DFT results

Formula; Space group; Case; Theory; Remark; Result; experiment
Bi5SbTe9; Cm; -; r2SCAN+D3(BJ); -; ΔE_f -0.25 eV per atom; -
NbSSe; P63mc; isolated sheet, 4 monolayers; rev-vdW-DF2; doubtful; work function φ 6.15 eV; -
GaInNAs; R3m; (11-20) surface, 7.6-Å-thick slab; LDA; -; E_vac − E_CBM 4.65 eV; -
Ba3Si6N4O9; P3; V_N^× (site 1 of 2), 44-atom supercell, elemental reference states; MACE-MPA-0+D3(BJ) (machine-learned potential); -; energy of formation 4.73 eV; -
Ga3AlN3P; P3m1; Si substituting for Ga (site 1 of 3), 8.33% Si; PBEsol; -; "a 3.315 Å; unit-cell edge length c 11.04 Å; mean dopant-site bond length (CN = 3) 1.839 Å; change in average atomic volume -0.486 %"; -
Nb2S3Se; P3m1; Br_Se, 1 in every 4 substituted; LDA; doubtful: it includes the strain energy of another functional's geometry; ΔE_sub -0.95 eV; -
In3AlGa2Se6; Cm; -; r2SCAN+rVV10; doubtful: it relaxed to a cell whose proportions differ from the given one's by over 8%; average volume per atom 25.7 A^3/atom; -
fluorite-type Ga2Pt; -; -; TPSS; doubtful; electronic DOS in a window of about ±0.4 eV centered on the Fermi energy 0.436 states/eV per atom; -
PdSr2O3; Immm; V_O^× (next to 2 Pd), 30-atom supercell, elemental reference states; LDA; doubtful: it includes the strain energy of another functional's geometry; energy of formation 3.79 eV; -
PZT 50/50; P4mm; -; SCAN; -; "calculated widest band gap in the vicinity of the Fermi level 2.119 eV; calculated highest occupied to lowest unoccupied eigenvalue gap 2.119 eV"; -
chalcopyrite copper gallium diselenide; -; (110) surface, 5.9-Å-thick slab; r²SCAN; -; E_vac − E_CBM 4.61 eV; CuGaSe2 (I-42d): electron affinity = 4 eV
ZnHgCdS3; P3m1; (11-20) surface, 6.1-Å-thick slab; PBE; -; "⟨d_NN⟩ 2.407 Å; vertical distance between the film's topmost and bottommost nuclei 4.540 Å; shortest interatomic distance 2.282 Å"; -
Ge4TeSe3; R3m; Sb_Te, 1 in every 4 substituted; PBEsol; -; ΔE_sub 0.61 eV; -
pyrite palladium diselenide; -; (001) surface, 12.5-Å-thick slab; PBEsol; -; "⟨d_NN⟩ 2.459 Å; vertical distance between the film's topmost and bottommost nuclei 10.83 Å; shortest interatomic distance 2.399 Å"; -
Si2CGe; P3m1; -; PBE; -; electronic DOS in a window of about ±0.4 eV centered on the Fermi energy 0.193 states/eV per atom; -
orthorhombic sodium tetrafluoroborate; -; -; r²SCAN; -; calculated electronic band gap 9.20 eV; -
Hf5Si3; P63/mcm; Nb substituting for Hf (15-fold site), 10% Nb; PBE; -; electronic DOS in a window of about ±0.4 eV centered on the Fermi energy 0.569 states/eV per atom; -
Al3Ga3As4Sb2; Cm; -; PBE; -; calculated electronic band gap 0.46 eV; -
lithium cobalt phosphate; I-4; (100) surface, 7.1-Å-thick slab; WC; -; E_vac − E_CBM 5.25 eV; -
Zn2Ge2AsP3; C2; -; r2SCAN+D3(BJ); -; bulk modulus B 84 GPa; -
Mo2W3; Fmmm; (010) surface, 4.4-Å-thick slab; PBEsol; -; surface energy 3.27 J m⁻²; -
Heusler SnCo2Zr; -; (110) surface, 8.8-Å-thick slab; r2SCAN+rVV10; -; "electronic DOS in a window of about ±0.2 eV centered on the Fermi energy 0.607 states/eV per atom; spin polarisation in the vicinity of the Fermi level -5.58 %; largest local spin magnetic moment μ_spin 1.217 μ_B"; -
NiAl2; I4/mmm; neutral C interstitial, 27-atom cell; PBE; -; electronic DOS in a window of about ±0.4 eV centered on the Fermi energy 0.335 states/eV per atom; -
SnGeS2Te2; -; isolated sheet; r²SCAN; doubtful; work function φ 5.28 eV; -
Nb2W2S4Te3Se; -; sheet; PBEsol; -; calculated electronic band gap 0.00 eV; -
Hf4SnGeSi2O16; P-4m2; neutral O vacancy (site 2 of 4), 24-atom cell, from the pure elements; r²SCAN; doubtful: it includes the strain energy of another functional's geometry; energy of formation 3.80 eV; -
AgCuAl2; P4mm; (110) surface, 4.0 Å film; r²SCAN; -; work function φ 4.28 eV; -
cubic zinc telluride; -; (110) surface, 13.1-Å-thick slab; WC; -; calculated min. direct gap 1.515 eV; bulk ZnTe (cubic, F-43m): band gap = 2.26 eV (300 K)
CdI2-type hafnium diselenide; -; isolated sheet, thickness 1 layer; HSE06; -; calculated min. direct gap 2.252 eV; bulk HfSe2 (1T, P-3m1): smallest direct gap = 2.02 eV (reflectivity)
NbTaAsP; Cm; -; PET-OMat-S (machine-learned potential); -; ΔE_f -0.76 eV per atom; -
MoNb; Pm-3m; (110) surface, 13.7-Å-thick slab; RPBE; -; work function φ 3.99 eV; -
hafnium titanate; I-4m2; (100) surface, 3.9-Å-thick slab; PBE+U; -; surface energy 0.73 J m⁻²; -